Calculated properties

WC gives ZrSiC2 (P63mc) a computed band gap Eg of 0.78 eV. TPSS predicts that a 2D sheet of As4Se4BrClI2 (remark: doubtful: the k-points may have missed a band edge, or a crossing of bands) has a computed band gap Eg of 1.36 eV. DFT-HSE06 predicts that a sheet of CdI2 (+2.25% biaxial strain in its plane) has a computed band gap Eg of 3.60 eV. HSEsol gives Hf2ZrTiO8 (#111) (+2.4% equibiaxial strain in (001), other strain components zero) a computed band gap Eg of 4.96 eV. HSE06@PBE gives Ga3SeS2 (#12) a computed band gap Eg of 2.03 eV. Measurements on unstrained MgSe (zinc blende, F-43m) find a band gap of 4.05 eV (300 K). LDA (VWN) predicts that zinc-blende MgSe (F-43m) (on the lattice of AgSe) has a computed band gap Eg of 2.62 eV. DFT-PBEsol gives WSe3 (#127) (remark: doubtful: the gap is so narrow that the bands may be crossed or inverted) a computed band gap Eg of 0.06 eV. DFT-PBE gives RbK2Mn2F7 (#139) (biaxially strained by +1.5% in the (001) plane) (remark: not the ground state) a computed band gap Eg of 1.70 eV. When ZnS (P63mc) is measured, the band gap is 3.91 eV (2H, 2 K, gap at Gamma). HSE06@PBE gives wurtzite ZnS a computed band gap Eg of 3.46 eV. DFT (LDA) gives SnHfO4 (#65) a computed band gap Eg of 2.47 eV. DFT (LDA) gives InGaAlAs3 (#8) (uniaxial [001] strain of -0.5%) a computed band gap Eg of 0.42 eV. Experimentally, unstrained In2S3 (I41/amd) has a band gap of 2.12 eV (powder, optical characterisation). PBE+D3(BJ) gives In2S3 (#166) (+1.5% equibiaxial strain in (0001), other strain components zero) a computed band gap Eg of 0.51 eV. DFT-PBEsol gives AsRuO3 (#160) (biaxially strained by +0.8% in the (0001) plane) a computed band gap Eg of 0.00 eV. In experiments on AlN (phase not stated), the band gap is 6.2 eV (298 K, second group's measurement, ±0.1 eV, optical absorption). DFT-HSE06 predicts that AlN (Fm-3m) has a computed band gap Eg of 5.99 eV. SCAN predicts that HfTiCSi (#31) (biaxially strained by -2.4% in the (001) plane) has a computed band gap Eg of 0.00 eV. Measurements on Ca2PbO4 (Pbam) find a band gap of 2.94 eV (orthorhombic, powder). DFT (LDA) gives Ca2PbO4 (#55) a computed band gap Eg of 1.52 eV. LAK gives ordered Cd0.25Hg0.75S (#156) a computed band gap Eg of 0.44 eV. DFT-PBE predicts that Cs3Bi2 (#15) has a computed band gap Eg of 0.00 eV. DFT-PBEsol gives Cu3In5Al (P3m1) (on the lattice of Pt3In5Al) a computed band gap Eg of 0.00 eV. DFT-r2SCAN predicts that LaRh2Ge2 (#139) (at 8 GPa) has a computed band gap Eg of 0.00 eV. revPBE gives CoPtNi2Al4 (#139) (biaxially strained by -0.5% in the (001) plane) a computed band gap Eg of 0.00 eV. WC predicts that Ti4VN5 (#166) has a computed band gap Eg of 0.00 eV. DFT-PBE gives Hg3S2Te (I4/mmm) a computed band gap Eg of 0.00 eV. Experimentally, unstrained NaInS2 (R-3m) has a band gap of 2.3 eV. mBJ gives NaInS2 (#166) (biaxially strained by +1% in the (0001) plane) a computed band gap Eg of 3.21 eV. vdW-DF predicts that ScAlO3 (#140) has a computed band gap Eg of 2.81 eV. In experiments on Ba0.5Sr0.5TiO3 (alloy, Pm-3m), the optical gap is 3.05 eV (film, spin-coated at 5500 rpm on Si, annealed at 850 C, Tauc plot from reflectance). DFT-PBEsol predicts that BaSrTi2O6 (Fm-3m) (-3% uniaxial strain along [111]) has a computed band gap Eg of 1.71 eV. As measured, RbI (rocksalt, Fm-3m) at ambient pressure has a band gap of 6.1 eV. HSE06@PBE gives B1 RbI (at 1 GPa) a computed band gap Eg of 4.90 eV. GW (G0W0@PBE) gives InGa5P3As3 (#8) (biaxially strained by -0.75% in the (001) plane) a computed band gap Eg of 1.45 eV. When unstrained NbFeSb (F-43m) is measured, the band gap is 0.41 eV (room-temperature FTIR reflectance). GW (G0W0@PBEsol) predicts that NbFeSb (#216) (+4.5% strain along the [001] axis, no transverse cell relaxation) has a computed band gap Eg of 0.29 eV. As measured, GaAs0.5Sb0.5 (alloy, F-43m) has a band gap of 0.81 eV. HSE06+D3(BJ) predicts that CuAu-ordered Ga2AsSb (P-4m2) has a computed band gap Eg of 0.69 eV. Experiment gives Cu2O (Pn-3m) a band gap of 2.2 eV (cuprite). LAK gives cuprite (Cu2O) a computed band gap Eg of 0.81 eV. r2SCAN+D3(BJ) predicts that ordered GaSe0.25S0.75 (#6) has a computed band gap Eg of 2.14 eV.